## Mn2CoGe (space group F-43m)
DFT (r2SCAN) results
lattice parameter a: 5.953 Å
D_calc: 7.600 g/cm³
average nearest-neighbor distance: 2.578 Å
mean interatomic distance between germanium and its 8 nearest neighbouring atoms: 2.578 Å
expt.: a = 5.8 Å (polycrystal, powder XRD)

## BiTaO4 (space group Cm), (010) surface, 3.9 Å film
WC results
remark: doubtful: it includes the strain energy of another functional's geometry
surface energy per unit area: 0.60 J/m²

## K2NaCrH6 (space group Fm-3m), Vac(H)⁰, pure-element reservoirs, 30-atom supercell
hybrid DFT (HSE06) results
remark: doubtful: it includes the strain energy of another functional's geometry
formation enthalpy: 0.85 eV

## NaPb2O6I (space group P21/c), S(O) (site 3 of 3), 1 out of 24
DFT-PBEsol results
energy of substitution: 2.43 eV